According to EAM (force field), the (110) surface of B2 AlNi (space group Pm-3m) (10.2 Å film) has a surface formation energy of 1.89 J/m². According to SevenNet-0 (machine-learned potential), rhombohedral Na₂TaNbO₆ (space group R3) has a G_VRH of 51.44 GPa, a VRH Young's modulus of 133.7 GPa, a C11 of 199.2 GPa, a C12 of 70.40 GPa, a C13 of 69.24 GPa and a C33 of 184.6 GPa. According to GGA-PBEsol, a (112̄0)-oriented rhombohedral Al₂CTe surface (space group R3m) (11.0 Å slab) (remark: doubtful: it includes the strain energy of another functional's geometry) has a surface formation energy of 0.47 J/m². According to HSE06@PBE, In2S3 (space group R-3c) (remark: doubtful) has a calculated widest DOS gap near the Fermi level EF of 1.197 eV and a calculated occupied-unoccupied gap of 1.197 eV. When In2S3 (I41/amd) is measured, the band gap is 2.12 eV (powder, optical characterisation). At the HSE level, a (001) thin film of CaBr₂ (roughly 11 angstroms thick) shows an IP of 7.14 eV. At the GGA-PBE level, Sn substituting for Al (site 2 of 3) in rhombohedral CrAl₃O₆ (space group R3) (1 of 12 replaced) shows a total spin magnetic moment of the cell of 13 μ_B and a largest single-site spin moment (m_max) of 3.043 μ_B. According to vdW-DF2, orthorhombic Sc₃Cu₂AuSi₃ (space group Amm2) has a density of states within about 0.4 eV of the Fermi energy of 0.274 states/eV per atom and a ΔE_mix vs. P31m ScCuSi and P31m ScAuSi of -1.628 meV per atom. At the GGA-PBE level, Li2TaNbO6 (space group R3) shows a calculated electronic band gap of 3.53 eV. According to PBE+D3(BJ), a (110)-oriented zinc-blende InN surface (7.1 Å slab) has an IP of 5.27 eV. At the GGA-PBEsol level, the (11-20) surface of YScAlN3 (space group P3m1) (4.8 Å film) shows an IP of 3.48 eV. At the GGA-PBE level, WRuN (space group P4/nmm) shows an a-axis lattice constant of 2.829 Å and a c of 8.766 Å. According to GGA-PBE, a (111)-oriented L12 Fe₃Pd surface (8.6 Å slab) has a net magnetization of 2.22 Bohr magnetons per atom.